LDA run on TaSe2 (#194), point defect Bi_Ta, 1 of 8 replaced (remark: doubtful) finished: density of states within about 0.4 eV of the Fermi level = 0.565 states/eV per atom
LDA run on CuSe2 (Pa-3), (001) surface, 9.1 Å film finished: surface energy = 0.39 J/m2
RPBE run on MgGe2Br6 (#164), point defect Ga_Ge, 1 of 8 replaced (remark: doubtful: the moment doesn't fit the electron count, so bands are partly filled on this k-mesh) finished: net spin moment of the cell = 0.778 μB, largest spin moment on one atom = 0.228 μB
LDA run on YBr3 (#12), two-dimensional crystal, layer count 3 finished: electron affinity = 3.95 eV
PBEsol run on Fe2CoNi3B6 (#38), point defect Cu_Ni (site 2 of 2), 1 of 6 replaced finished: lattice constant a = 2.991 Å, lattice constant b = 8.604 Å, lattice constant c = 7.282 Å, mean distance from the doped site to its 7 nearest neighbours = 2.168 Å, change in volume per atom = 0.791 %
r²SCAN run on LiSi2N3 (110) (#36), 4.6 Å thick film finished: ionization potential = 5.40 eV
PBEsol run on Hf2GaSi (100) (#31), 3.7 Å thick film finished: density of states within about 0.2 eV of the Fermi level = 1.118 states/eV per atom
PBEsol run on LuNbO4 (110) (#141), 7.6 Å thick film finished: surface energy = 0.83 J/m2
PBEsol run on ordered Sn0.5Si0.5O2 (#47) finished: shear modulus (Hill average) = 113.4 GPa, Young's modulus (Hill average) = 291.9 GPa, Poisson's ratio (Hill average) = 0.287, longitudinal speed of sound in a polycrystal = 8.123 km/s, transverse speed of sound in a polycrystal = 4.441 km/s, elastic Debye temperature = 681.1 K
PET-OMAD-S (machine-learned potential) run on HfSiC2 (#156) (remark: without LO-TO splitting) finished: highest zone-center phonon = 823 cm-1
MACE-MPA-0+D3(BJ) (machine-learned potential) run on trirutile MgSb2O6, point defect O_i (q = 0), 36-site supercell, all Δμ = 0 relative to the elemental phases finished: formation energy = 2.23 eV
PBE run on Ti4N4SO (#8) finished: mean distance from O to its 2 nearest neighbours = 1.832 Å, mean distance from S to its 2 nearest neighbours = 2.291 Å
HSE06 run on YScInN3, slab model of the (010) surface, ~7 Å thick, indexed on the ordered crystal's axes, outermost Y replaced by Ga finished: calculated smallest direct gap = 1.352 eV
r²SCAN run on Ta3AlC2 MAX phase finished: lattice constant a = 3.090 Å, lattice constant c = 19.22 Å [measured: a = 3.09, c = 19.15 Å (MAX phase)]
r²SCAN run on SrPtSb (#187), biaxially strained by +0.75% in the ordered crystal's own (0001) plane finished: density of states within about 0.4 eV of the Fermi level = 0.442 states/eV per atom
r²SCAN run on TiSn2SiO8 (#156) (remark: doubtful: the cell and its end members may not have kept one structure) finished: energy of mixing from TiSi3O8 and TiSn3O8 in the P3m1 structure = 10.27 meV/atom
LDA run on LiGaTe2 (#160) (remark: doubtful: it includes the strain energy of another functional's geometry) finished: formation energy = -0.47 eV/atom
PBEsol run on VFe2Co (110) (#123), 4.0 Å thick film (remark: doubtful) finished: magnetic moment = 1.16 μB/atom
HSE06@PBE run on AlSb finished: calculated smallest direct gap = 2.199 eV [measured: smallest direct gap = 2.3 eV]
PBE+D3 run on ordered InSe0.75S0.25 (#156), point defect Se_In (q = 0) (site 3 of 4), calculated in a cell of 32 atoms (remark: doubtful: the moment doesn't fit the electron count, so bands are partly filled on this k-mesh) finished: net spin moment of the cell = 0.773 μB, largest spin moment on one atom = 0.307 μB
PBE run on HfMoN2 (#156), point defect V_Hf (q = 0), calculated in a cell of 36 atoms finished: density of states within about 0.4 eV of the Fermi level = 0.504 states/eV per atom
SevenNet-l3i5 (machine-learned potential) run on Ga5AlP5N (#8) finished: longitudinal speed of sound in a polycrystal = 5.791 km/s, transverse speed of sound in a polycrystal = 3.130 km/s, elastic Debye temperature = 390.6 K
rev-vdW-DF2 run on WNbSe3Te (P3m1), neutral Te-on-Nb antisite, 24-atom cell finished: mean outward shift of the defect site's first shell of neighbours = 0.180 Å, largest shift of a host atom = 0.241 Å
LDA run on PbGeAs2 (#8), two-dimensional crystal, 1-layer-thick film (remark: doubtful) finished: electron affinity = 4.39 eV